Simulation summary

Task: estimate the r2SCAN+U result for rhombohedral barium monoferrite [R3̄m, no. 166].
Answer: V/N 15.5 Å3/atom
In the lab, BaFe2O4 (Cmc21) shows a volume of 15.40 Å³/atom (diffraction).

Task: estimate the r²SCAN result for rhombohedral Sc₂GeTe [R3̄m, no. 166].
Answer: V/N 23.4 Å3/atom